(0 0 1)-oriented tetragonal Al1 Fe2 surface in I41/amd, 5.6 Å thick by r2SCAN => WF 4.45 eV
monoclinic Co6 Ir1 Rh3 Ru4 in Pm by PET-OMat-S (machine-learned potential) => polycrystalline transverse sound velocity 3.296 km/s, Debye temperature from elastic wave velocities 464.4 K
monoclinic B1 C1 P2 Ru4 Y2 in C2/m by r2SCAN+SOC => heat of formation -0.82 eV atom⁻¹
Ba4PtPdBr2 in P2/m, neutral Pt vacancy, 32-atom cell by r2SCAN => average outward displacement of the defect's nearest neighbors 0.116 Å, largest displacement magnitude among host-lattice atoms 0.134 Å
orthorhombic SiSe2 by rSCAN (remark: doubtful: it includes the strain energy of another functional's geometry) => heat of formation -0.51 eV atom⁻¹; vs experimental value: formation enthalpy -180 kJ/mol (298 K, thermochemical tables)
TiN3Cl3 in P-1, O substituting for Cl (site 3 of 3), 8.33% O by LDA => total magnetization of the cell 1 μB, highest spin moment of any atom 0.391 μB
trigonal Ag2 Cu7 in P-31m, point defect V_Ag^0, 27-atom supercell by r2SCAN => average outward displacement of the defect's nearest neighbors -0.055 Å, largest displacement magnitude among host-lattice atoms 0.271 Å
trigonal S7 Sn3 Te1 Ti1 in P3m1, point defect Cl_S (site 2 of 7), site fraction 1/21 by MS-B86bl (remark: doubtful: it includes the strain energy of another functional's geometry) => substitutional energy 0.01 eV
(1 0 0)-oriented tetragonal K1 La1 Na1 Nb1 O5 surface in P4/nmm, 11.5 Å thick by PBEsol => calculated bandgap 3.03 eV
trigonal ordered Si0.5Ge0.25Sn0.25 in P3m1 by r2SCAN => a 4.089 Å, c 20.07 Å
(1 0 0)-oriented orthorhombic Ca1 P2 Sr1 Zn1 surface in Cmc21, 8.2 Å thick by HSE06 => calculated minimum direct band gap 1.384 eV
Hf5Te4Se4 in C2/m by PBEsol => cell volume per atom 24.6 Å³/atom